Computed values

Crystal; Space group; System; Functional; Remark; Result; lab value
Pd2BaSi; R-3m, rhombohedral; in the unit cell of BaPd2Ga; r2SCAN; -; "DOS near EF (about ±0.2 eV) 0.567 states/eV per atom; average vF 5.863 10⁵ m/s; direction-averaged Drude plasma frequency 5.715 eV; basal-plane Drude plasma energy ħω_p 6.917 eV; ρ0λ averaged over transport directions 12.00 10⁻¹⁶ Ω m²; (ρλ)_ab 8.248 10⁻¹⁶ Ω m²"; -
TiMoS3Se; P3m1; +2.25% uniaxial strain along [11-20]; BEEF-vdW; -; "DOS near EF (about ±0.2 eV) 0.382 states/eV per atom; strain-induced change in total energy 4.070 meV atom⁻¹; uniaxial stress (tension positive) 2.874 GPa"; -
AlRu3W2; P4/mmm, tetragonal; -; mBEEF; -; DOS near EF (about ±0.2 eV) 0.761 states/eV per atom; -
Ti4ZnCoN2; Amm2; -; r2SCAN; -; DOS near EF (about ±0.2 eV) 0.567 states/eV per atom; -
Pt3Rh; Pm-3m; at 2 GPa; SCAN; -; DOS near EF (about ±0.2 eV) 1.632 states/eV per atom; -
Nb; Im-3m; -1% biaxial strain in the (001) plane; PBEsol; -; "DOS near EF (about ±0.2 eV) 1.494 states/eV per atom; average vF 5.707 10⁵ m/s; direction-averaged Drude plasma frequency 9.507 eV; basal-plane Drude plasma energy ħω_p 9.557 eV; unscreened plasma frequency along c 9.405 eV; ρ0λ averaged over transport directions 3.797 10⁻¹⁶ Ω m²"; unstrained Nb (Im-3m): plasma energy = 7.21 eV (from infrared Drude fit, optical), product of resistivity and mean free path = 3.72 10⁻¹⁶ Ω m² (the material constant of Mayadas et al.)
inverse Heusler CoMn2Si; -; -; OFR2; doubtful; "DOS near EF (about ±0.2 eV) 0.664 states/eV per atom; average vF 1.611 10⁵ m/s; spin polarization P close to the Fermi level 99.98 %; largest local magnetic moment (spin contribution) 2.656 Bohr magnetons"; -
NiMoTi; Fmmm, orthorhombic; -; PBEsol; -; "DOS near EF (about ±0.2 eV) 1.059 states/eV per atom; polycrystalline shear modulus in the Voigt-Reuss-Hill approximation 74.37 GPa; Young's modulus E in the Hill approximation 199.8 GPa; direction-averaged Drude plasma frequency 3.673 eV; ρ0λ averaged over transport directions 10.43 10⁻¹⁶ Ω m²; Voigt-Reuss-Hill Poisson ratio ν_VRH 0.343"; -